Calculated properties

compound & symmetry & system & expt. & method & remark & largest spin moment on one atom [μB] \\
\hline
PbRuO$_3$ & Pm$\bar{3}$m, #221 & at 7.5 GPa & - & HSE06 & - & 1.092 \\
CuCl2 & - & sheet, +3% uniaxial strain in its plane, at right angles to a shortest lattice vector, other dimensions held & - & r2SCAN & - & 0.543 \\
BaSrMn$_2$O$_6$ & P$\bar{6}$m2, #187 & spins ferromagnetic & - & LDA+U & - & 2.980 \\
BiMn$_2$VO$_7$ & Cm, #8 & -1% biaxial strain in the (001) plane & - & PBE+U & - & 3.840 \\
Sr$_2$MgReO$_6$ & Fm$\bar{3}$m, #225 & at 20 GPa & - & SCAN & doubtful & 0.000 \\
NiAs-type MnSe & - & - & - & r2SCAN & - & 4.286 \\
Cs$_2$LiMoF$_6$ & Fm$\bar{3}$m, #225 & - & - & HSE06@PBE & - & 2.446 \\
LiCrS$_2$ & C2/m, #12 & -1.6% biaxial strain in the (001) plane & unstrained LiCrS2 (P-3m1): ordered moment = 2.26 μB (powder, for Cr, neutron diffraction) & r2SCAN & - & 2.847 \\
MnFeCr4O8 & Imm2 & - & - & r2SCAN & - & 4.440 \\
SrMnO3 & I4/mcm & - & SrMnO3 (Pm-3m): ordered moment = 2.6 μB (for Mn, 77 K, neutron diffraction) & SCAN & - & 2.579 \\
WV$_2$MoO$_{10}$ & P$\bar{4}$, #81 & - & - & mBJ & - & 0.959 \\
LiNiPO4 & Pnma & - & ordered moment = 2.2 μB (olivine, for Ni) & r2SCAN & - & 1.720 \\